CeAl2 (Fd-3m): calculated and measured properties

Lattice constant a: experiment: 8.06 Å (C15 (Cu2Mg type), diffraction); 8.066 Å (single crystal, X-ray powder diffraction) | calculated: revTPSS 7.891 Å; LAK 8.074 Å; r2SCAN+D3 7.932 Å; HSEsol 8.017 Å; DFT-LDA 7.8 Å; revPBE+D3 7.805 Å; DFT (PBE) 7.959 Å; HSE06 hybrid DFT 8.075 Å; optB88-vdW 7.972 Å; r2SCAN meta-GGA 7.959 Å; HSE06+D3 7.93 Å; DFT (PBEsol) 7.864 Å; r2SCAN+rVV10 7.96 Å; PBE0 8.07 Å
Density: experiment: 4.924 g/cm³ (X-ray density) | calculated: DFT (PBE) 5.11 g/cm³; r2SCAN meta-GGA 5.05 g/cm³
Volume: experiment: 21.74 Å³/atom (diffraction) | calculated: r2SCAN meta-GGA 21.25 Å³/atom; PBE0 21.89 Å³/atom; HSE06+D3 20.78 Å³/atom; DFT (PBE) 21.01 Å³/atom; DFT-LDA 19.77 Å³/atom; BLYP 22.18 Å³/atom; r2SCAN+rVV10 21.02 Å³/atom; HSE06 hybrid DFT 21.94 Å³/atom; DFT (PBEsol) 20.29 Å³/atom; revPBE 21.4 Å³/atom; B3LYP 22.71 Å³/atom; SCAN 20.84 Å³/atom; PBE+D3 20.13 Å³/atom; rVV10 21.12 Å³/atom
Formation energy: experiment: -42 kcal/mol, or -0.607 eV/atom (formation enthalpy, 298 K); -150 kJ/mol, or -0.5182 eV/atom (formation enthalpy, powder, 300 K, direct isoperibol calorimetry); -150 kJ/mol, or -0.518 eV per atom (formation enthalpy, give or take 0.021, at 300 K, by direct isoperibol calorimetry); -39 kcal/mol, or -0.564 eV/atom (formation enthalpy, 298 K) | calculated: vdW-DF2 -0.496 eV/atom; revPBE+D3 -0.42 eV/atom; r2SCAN+D3 -0.496 eV/atom; PBE0 -0.634 eV/atom; r2SCAN meta-GGA -0.517 eV/atom; PBE+D3 -0.433 eV/atom; HSEsol -0.613 eV/atom; BLYP -0.483 eV/atom; DFT (PBEsol) -0.421 eV/atom; MS2 -0.486 eV/atom; r2SCAN0 -0.671 eV/atom; DFT-LDA -0.401 eV/atom; HSE06 hybrid DFT -0.622 eV/atom; DFT (PBE) -0.458 eV/atom
Bulk modulus: experiment: 62 GPa (C15 Laves, powder, 298 K, Murnaghan fit below 15 GPa, helium medium, high-pressure XRD); 69 GPa | calculated: PET-OMat, Reuss's bound at 300 K, on a structure that the potential relaxed and DFT didn't 66.9 GPa; DFT-LDA 81.6 GPa; revPBE 69.1 GPa; optB86b-vdW 74.8 GPa; PBEsol, Reuss's bound at 300 K, on the crystal relaxed again in that 72.6 GPa; rVV10 70.2 GPa; AM05 78.1 GPa; optB88-vdW 69.9 GPa; RPBE 67.7 GPa; vdW-DF3-opt2 74.8 GPa; DFT (PBE) 72 GPa; rev-vdW-DF2 74 GPa; vdW-DF-cx 76.4 GPa; DFT (PBEsol) 77.9 GPa
Band gap: experiment: 0 eV (a metal, no gap) | calculated: r2SCAN meta-GGA 0.00 eV; DFT (PBE) 0.00 eV